sudovikovite (PtSe₂), ultrathin sheet, 1-layer-thick film by LDA → E_vac − E_CBM 4.54 eV
ordered Sn₀.₅Ge₀.₅Se₀.₅Te₀.₅ (Pm) by HSE06@PBE → theoretical Eg^dir 0.983 eV
vanadium tantalum oxide (VTaO₄) (F222) by r2SCAN → magnetic moment 0.33 μ_B/atom
intermetallic RhCuAl₂ (P4/mmm), neutral V_Al, 32-atom supercell, elemental reference states by PET-MAD-S 1.6 (machine-learned potential) → formation energy 1.66 eV
ordered Ga₀.₆₂₅Al₀.₃₇₅As (P3m1) by HSE06@PBE → theoretical largest gap near EF 1.180 eV, theoretical E_LUMO − E_HOMO 1.180 eV
GeO₂, (001)-cut slab, thickness ≈ 11 Å by PBEsol → ionization potential (IP) 7.86 eV
copper aluminum selenide (CuAlSe₂) (Amm2), Si_Al, 1 in every 9 substituted by PBE+rVV10L → density of states within about 0.4 eV of the Fermi energy 0.216 states/eV per atom
iron selenide (FeSe), ultrathin sheet by LDA (remark: doubtful) → electron work function 4.39 eV
strontium aluminum silicide (SrAlSi) (P-6m2), neutral V_Sr, 24 atoms per supercell by PBEsol → density of states within about 0.4 eV of the Fermi energy 0.377 states/eV per atom
GeSb₂S₂Te₂ (R3m), ultrathin sheet, 1-layer-thick film by LDA → E_form -0.15 eV atom⁻¹
ferroelectric NbLiO₃ (R3c) by PBEsol → average volume per atom 10.6 Å3/atom; vs experimental value: volume = 10.61 Å³/atom (293 K, diffraction)
AgSrSeF (P4/nmm), As_Se, dopant: As, 12.5% by PBE (remark: doubtful) → total spin moment per cell 0.333 Bohr magnetons, max. atomic spin moment ms 0.079 Bohr magnetons